Formula & Space group & Case & Functional & Remark & Result & experiment \\
\hline
Mg$_2$CdZnO$_4$ & Pmm2 & - & r2SCAN & - & average volume per atom 10.5 Å³/atom & - \\
Hf$_2$ZrTiO$_8$ & C222 & - & HSE06 & - & computed E$_g$ 4.63 eV & - \\
CaSnO$_3$ & R$\bar{3}$ & - & rigid-ion Morse (force field) & - & average volume per atom 13.4 Å³/atom & volume = 13.29 Å³/atom (diffraction) \\
rhombohedral AlGaIn2O6 & R3 & - & r2SCANh & - & computed E$_g$ 3.75 eV & - \\
LiInTe2 & P3m1 & (11-20) surface, 9.0 Å film & LAK & - & computed direct gap E$_g$,dir 1.657 eV & bulk LiInTe2 (tetragonal, I-42d): band gap = 1.5 eV (direct) \\
FePtNi2 & P-6m2 & (11-20) surface, 7.9 Å film & PBE & - & surface energy σ 1.95 J/m² & - \\
Bi$_2$Te$_2$S & R$\bar{3}$m & 2D slab, N = 2 layers & PBE+D3(BJ) & - & direction-averaged hole mass m$_h$ (harmonic mean) 0.320 m₀ & - \\
SnSiS$_2$Se$_2$ & - & 2D slab & PBE & - & average in-plane Young's modulus Y$_{2D}$ 72.84 N/m & - \\
In$_2$TeSe & R3m & with -4.5% equibiaxial strain parallel to (0001) in the ordered crystal's frame & LDA (VWN) & - & computed width of the largest electronic gap close to E$_F$ 0.428 eV; computed highest occupied to lowest unoccupied eigenvalue gap 0.428 eV & - \\
Sc$_2$SeTe$_2$ & R3m & 2D slab, N = 2 layers & PBE+D3(BJ) & doubtful & IP 5.10 eV & - \\
GeSi$_2$(010) surface & C2/m & film thickness: 7.8 Å, termination: H & PBEsol & - & IP 4.62 eV & - \\
K$_2$NaN$_9$ & C2/m & - & PBEsol & - & average electron effective mass 1.41 m₀ & - \\
cuprite (Cu$_2$O) & - & neutral V$_{\mathrm{O}}$ defect, O-rich case, periodic cell with 24 atoms & PBEsol & - & defect formation enthalpy ΔH$_f$ 2.08 eV & - \\
α-cristobalite SiO2 & P41212 & (001) surface, 5.3 Å film & PBE & - & electron affinity χ 4.56 eV & SiO2 (amorphous): electron affinity = 0.9 eV (300 K, approximate) \\
Sn$_2$Ge$_3$Se$_2$TeS$_2$ & Cm & - & SevenNet-l3i5 (machine-learned potential) & - & Debye temperature from elastic wave velocities 150.6 K & - \\
Mg$_3$STe$_2$(11$\bar{2}$0) surface & P$\bar{3}$m1 & 6.0 Å thin film & WC & doubtful: it includes the strain energy of another functional's geometry & surface energy σ 0.80 J/m² & - \\
Nb$_2$O$_5$ & Pmmn & - & MACE-MPA-0+D3(BJ) (machine-learned potential) & - & formation enthalpy -2.70 eV per atom & Nb2O5 (phase not stated): formation enthalpy = -1940 kJ/mol (298 K) \\
NbNO(100) surface & I4$_1$md & 3.9 Å thin film & SevenNet-l3i5 (machine-learned potential) & - & surface energy σ 0.48 J/m² & - \\
3R-MoS$_2$ & - & 2D slab, number of layers: 1 & LDA & - & average electron effective mass 0.43 m₀ & - \\
Au & Fm-3m & (111) surface, 7.0 Å film & PBE+SOC & doubtful & near-Fermi-level density of states (DOS, window half-width ≈ 0.2 eV) 0.338 states/eV per atom & - \\
SnSeS & - & (110) thin film, ~8 Å thick ({100} of the parent cubic lattice), outermost S replaced by Te & HSE06@PBE & - & electron affinity χ 4.81 eV & - \\
In$_2$PAs & P2$_1$3 & - & PBE & - & lattice parameter a 7.419 angstrom & - \\
SrCo$_2$As$_2$(101) surface & I4/mmm & 7.5 Å thin film & r2SCAN & doubtful: it includes the strain energy of another functional's geometry & surface energy σ 1.02 J/m² & - \\
Cs$_2$Te(001) surface & Pnma & 11.4 Å thin film & PBEsol & - & IP 3.02 eV & Cs2Te (Pnma): ionisation energy = 3.5 eV (photoemission threshold) \\